Simulation summary

Crystal, Symmetry, System, Method, Result, measured
wurtzite cadmium sulfide, "P6₃mc, no. 186", -, OFR2, c33 92.3 GPa; c44 14.0 GPa; c66 15.6 GPa, "C33 = 93.6 GPa (hexagonal, single crystal, constant electric field), C44 = 15 GPa (greenockite, 298 K), C66 = 16.3 GPa"
Mg3(BO3)2, Pnnm, -, PBE+D3, static εr 7, "static permittivity = 7.2 (powder, microwave dielectric measurement)"
hexagonal Mn5Si3, P63/mcm, -, rev-vdW-DF2, a-axis lattice constant 6.740 angstrom; lattice parameter c 4.609 angstrom, "a = 6.91, c = 4.81 Å (D8_8)"
monoclinic PbCu₂O₂, "C2/c, no. 15", using the r²SCAN-relaxed structure, B3LYP, computed VBM–CBM gap 2.1 eV, "band gap = 1.7 eV (powder, optical measurement)"
cubic spinel cadmium chromite, -, -, LAK, a-axis lattice constant 8.704 angstrom, a = 8.567 Å (spinel)
monoclinic Pb₂Nb₂O₃(SeO₃)₄, "C2/c, no. 15", -, PBE, atomic volume 17 Å³ per atom, "volume = 15.45 Å³/atom (293 K, diffraction)"
monoclinic Pb₇Bi₄Se₁₃, "C2/m, no. 12", -, vdW-DF2, a-axis lattice constant 14.782 angstrom; unit-cell edge length b 4.422 angstrom; lattice parameter c 24.709 angstrom; lattice angle β 96.95 degrees, "a = 13.991, b = 4.262, c = 23.432 Å (300 K, on the paper's own axes)"
monoclinic tin selenohypodiphosphate, "P2₁/c, no. 14", -, HSEsol, E_form -0.3 eV atom⁻¹, -
orthorhombic LiEuPSe₄, "Ama2, no. 40", -, r2SCANh, atomic volume 26 Å³ per atom, -
cubic GdPt₂, "Fd3̄m, no. 227", -, rev-vdW-DF2, spin magnetic moment of Gd 6.93 μ_B, -
orthorhombic Fe₃Al₂Si₄, "Cmcm, no. 63", using the r²SCAN-relaxed structure, RPA, cohesive energy 4.42 eV atom⁻¹, -
orthorhombic lanthanum ferrite, "Pnma, no. 62", at the r2SCAN+U geometry, B3LYP, "computed smallest direct band-gap energy Eg,dir 3.57 eV", -